Calculated properties

## orthorhombic Mg$_6$SnAs (Amm2, #38)
PW91 results
density of states within about 0.2 eV of the Fermi energy: 0.373 states/eV per atom

## hexagonal InN (indium(III) nitride) (P$\bar{6}$m2, #187)
LDA results
density of states within about 0.2 eV of the Fermi energy: 0.210 states/eV per atom
Fermi velocity averaged over the Fermi surface: 4.038 10⁵ m/s
energy relative to wurtzite: 526.9 meV per atom

## cubic TiO$_2$ (titania) (Fd$\bar{3}$m, #227)
PBE results
volume per atom: 25 Å³ per atom
experimental value: TiO2 (P42/mnm): volume 10.41 Å³/atom (diffraction)

## O3-NaRhO2 (R-3m), +0.75% biaxial strain in the (0001) plane
PET-OMat-S (machine-learned potential) results
E$_{strain}$: 1.086 meV per atom
average in-plane stress (tensile positive): 2.063 GPa